First-principles data

## MgNiPtZn in F-43m, No. 216, constrained to the MgIrPtZn lattice
rMS-RPBEl results
remark: doubtful: the cells may be in different spin or electronic states, so their differences needn't come from the stated change
net magnetic moment μ: 0.1 Bohr magnetons per atom

## RbAuSeS2 in C2/c, No. 15
PBEsol results
formation enthalpy: -0.5 eV/atom

## Zn2InGa in P4/mmm, No. 123
HSE06 results
average DOS within approximately ±0.2 eV of the Fermi level: 0.280 states/eV per atom
C11: 66.74 GPa
C12: 47.65 GPa
C13: 38.25 GPa
C33: 104.4 GPa
C44: -5.62 GPa

## SrGdO4 in Cm, No. 8, constrained to the SrLaO4 lattice
TM results
remark: doubtful: the cells may be in different spin or electronic states, so their differences needn't come from the stated change
net magnetic moment μ: 1.0 Bohr magnetons per atom

## Mg4ZnSn in P4/mmm, No. 123
PBEsol results
average DOS within approximately ±0.2 eV of the Fermi level: 0.344 states/eV per atom
Hill-averaged shear modulus GH: 24.01 GPa
VRH-averaged elastic modulus E: 60.46 GPa
C11: 78.09 GPa
C12: 21.35 GPa
C13: 24.88 GPa

## SBr in Aea2, at 6 GPa
r2SCAN+D3(BJ) results
lowest zone-center optical phonon frequency (negative if imaginary): 53.97 cm-1

## CoCu5 in P4/mmm, No. 123
HSE06 results
remark: without LO-TO splitting
highest phonon wavenumber at q = 0 (without LO–TO splitting): 235 cm-1

## Sr2CaPbTe4 in P2/m, No. 10, uniaxial strain ∥ [001]: +1.5%
GW (G0W0@r2SCAN) results
theoretical E_gap: 3.0 eV

## CdHgZn2S4 in Amm2, No. 38
PET-OMat-S (machine-learned potential) results
lowest zone-center optical phonon frequency (negative if imaginary): 31.19 cm-1
isotropic average of the lattice thermal conductivity tensor at 300 K: 3.682 W/(m·K)
isotropic average of the lattice thermal conductivity tensor at 300 K in the absence of isotopic disorder: 3.795 W/(m·K)

## Sc2Pd2Zn in C2/m, No. 12
PBEsol results
average DOS within approximately ±0.4 eV of the Fermi level: 0.697 states/eV per atom

## MgZn5S2Se2Te2 in C2, No. 5
PBEsol results
formation enthalpy: -0.7 eV/atom

## AlGa in P-6m2, No. 187
PBEsol results
average DOS within approximately ±0.2 eV of the Fermi level: 0.424 states/eV per atom

## CoCu2In2 in P3m1, No. 156, under 8 GPa
r2SCAN results
remark: doubtful; without LO-TO splitting
highest phonon wavenumber at q = 0 (without LO–TO splitting): 239 cm-1

## Zn2SnGeP4 in I-4, No. 82
evGW@r2SCAN results
theoretical direct band gap: 2.182 eV

## CsBi2F7 in Cmmm, No. 65
r2SCAN results
formation enthalpy: -2.7 eV/atom

## RhPt2Al2 in P-3m1, No. 164
vdW-DF3-opt1 results
volume: 15 Å³/atom

## Y3PtZn2 in P4/mmm, No. 123
BLYP results
volume: 23 Å³/atom

## Mg3HgO4 in C2/m, No. 12
MACE-MPA-0 (machine-learned potential) results
Hill-averaged shear modulus GH: 51.36 GPa
VRH-averaged elastic modulus E: 135.8 GPa
polycrystalline Poisson's ratio ν (Hill average): 0.323
polycrystalline longitudinal sound velocity: 5.537 km/s
shear sound speed (polycrystalline): 2.834 km/s
θD from the mean sound velocity: 425.6 K

## TiIrSi in Pnma, No. 62
PET-OMAD-S (machine-learned potential) results
Hill-averaged shear modulus GH: 95.10 GPa
VRH-averaged elastic modulus E: 247.1 GPa
polycrystalline Poisson's ratio ν (Hill average): 0.299
polycrystalline longitudinal sound velocity: 5.647 km/s
shear sound speed (polycrystalline): 3.024 km/s
θD from the mean sound velocity: 414.5 K

## α-B in R-3m, +1.5% uniaxial strain along [11-20]
PET-OMAD-S (machine-learned potential) results
elastic strain energy: 2.169 meV/atom
tension-positive uniaxial stress: 6.482 GPa

## LaRuIrB2 in I-4m2, No. 119
r2SCAN results
intrinsic resistivity at 300 K: 27 μΩ·cm

## delafossite LaCuO2 in R-3m, -1.2% biaxial strain in the (0001) plane
r2SCAN+D3(BJ)-ATM+SOC results
volume: 18 Å³/atom
experiment: unstrained LaCuO2 (R-3m): volume = 18.10 Å³/atom (diffraction)

## LiZn2ScO4 in I-42m
optB88-vdW results
theoretical E_gap: 2.7 eV

## Ta4RuCo in I422, No. 97
r2SCAN results
bulk elastic modulus: 234 GPa

## EuLa2Ga3 in P4/mmm, No. 123
r2SCAN results
average DOS within approximately ±0.2 eV of the Fermi level: 0.890 states/eV per atom
electron spin polarization in an energy window around EF: 26.99 %
Hill-averaged shear modulus GH: 27.57 GPa
VRH-averaged elastic modulus E: 69.75 GPa
C11: 70.74 GPa
C12: 37.67 GPa

## BaSr3O4 in Pm-3m, No. 221
optB88-vdW results
lowest zone-center optical phonon frequency (negative if imaginary): 90.44 cm-1

## full-Heusler NbNi2Sn
HSE06 results
volume: 14 Å³/atom
experiment: volume = 14.74 Å³/atom (diffraction)

## BaPd3Au2 in P6/mmm, No. 191
PBEsol results
remark: doubtful
electron-phonon coupling constant λ: 0.229

## Ti6VMoC4 in R3m
SevenNet-l3i5 (machine-learned potential) results
Hill-averaged shear modulus GH: 70.39 GPa
VRH-averaged elastic modulus E: 186.5 GPa
C11: 288.7 GPa
C12: 138.2 GPa
C13: 117.8 GPa
C33: 273.8 GPa

## rubidium bisulfide in Cmcm, No. 63
AM05 results
volume: 27 Å³/atom

## Na2InSbI5Br in P1
PBEsol results
remark: doubtful
static relative permittivity: 20

## TlGaSSe in C2/m, -1.5% uniaxial strain along [100]
rVV10 results
lowest zone-center optical phonon frequency (negative if imaginary): 29.47 cm-1